r2SCAN+rVV10 predicts that the (20-1) surface plane of Cu2In2TeS3 (C2) has a surface energy of 0.59 J/m2. Boltzmann equation in r2SCAN, with Cs's mass set to 23 predicts that CsNa2P (cesium sodium phosphide) (Pmmn) (temperature: 300, mass of: Cs, mass: 23.0) has a r2SCAN Boltzmann-transport lattice thermal conductivity κ_lat at 300 K, averaged over x, y and z, with the mass of one element artificially changed of 1.41 W m-1 K-1, a maximum directional κL at 300 K from the r2SCAN phonon Boltzmann transport equation with one element's mass modified of 2.10 W m-1 K-1, a smallest principal component of the lattice thermal conductivity tensor at 300 K from the Boltzmann transport equation with r²SCAN and a modified mass for one element of 0.84 W m-1 K-1, a lattice thermal conductivity anisotropy κ_max/κ_min at 300 K with one element's mass changed (BTE, r2SCAN) of 2.50, an orientationally averaged lattice thermal conductivity κl at 300 K with monoisotopic elements and mass substitution on one species (Peierls–Boltzmann equation, r2SCAN) of 1.41 W m-1 K-1 and a mean relative phonon linewidth at 300 K (BTE, r2SCAN, one element's mass changed) of 4.52 %. r2SCAN+rVV10 gives arsenic(III) selenide (As2Se3) (C2/m) an E_form of -0.12 eV atom⁻¹. In the lab, As2Se3 (P21/c) shows a formation enthalpy of -0.178 eV per atom (at 298 K, by fluorine combustion calorimetry). r2SCAN+U predicts that ZnFeF4 (zinc iron fluoride) (P2/c) has a net magnetization of 0.00 μ_B/atom. r2SCAN+rVV10 gives Sn5Te6 (tin telluride) (R-3m) a cutoff MFP giving half of the total lattice thermal conductivity at 300 K by the BTE with the r2SCAN meta-GGA of 17.3 nm and a four-phonon scattering fraction for heat-carrying modes at 300 K from the Boltzmann transport equation with r2SCAN of 10.1 %. r2SCAN+rVV10 gives the (001) surface plane of bismuth orthovanadate (BiVO4) (Pbcn) a surface energy of 0.66 J/m2. r2SCAN, from the optical spectrum predicts that YRhGe2 (Immm) has an intraband plasma frequency of 3.26 eV. r2SCANh gives CuNbO3 (copper niobium oxide) (C2/m) a calculated Eg (direct) of 2.04 eV and a density of 4.96 g/cc. Experiment gives it a smallest direct gap of 2.09 eV (powder, diffuse reflectance). r2SCAN meta-GGA predicts that Cu2Al2TeSe3 (C2) has a lattice thermal conductivity along the a axis at 300 K from the Boltzmann transport equation with r2SCAN of 6.13 W m-1 K-1, a κph(300 K) parallel to b from the Peierls–Boltzmann equation at the r²SCAN level of 5.19 W m-1 K-1, a c-axis lattice thermal conductivity at 300 K from the Boltzmann transport equation with r2SCAN of 5.88 W m-1 K-1, a cutoff MFP giving half of the total lattice thermal conductivity at 300 K by the BTE with the r2SCAN meta-GGA of 148.3 nm, a directionally averaged lattice thermal conductivity κl at 300 K for a monoisotopic composition (Peierls–Boltzmann equation, r2SCAN) of 5.77 W m-1 K-1 and a four-phonon scattering fraction for heat-carrying modes at 300 K from the Boltzmann transport equation with r2SCAN of 13.7 %. G0W0 with spin-orbit coupling gives La3BiO6 (lanthanum bismuth oxide) (R-3) a calculated band gap of 4.14 eV. HSE06 hybrid DFT predicts that X2-yttrium monosilicate has a calculated band gap of 6.59 eV. In experiments on it, the optical gap is 6.69 eV (8 K). r2SCAN meta-GGA predicts that Ti3C2 MXene (P6_3/mmc) has an atomic volume of 12.3 A^3/atom.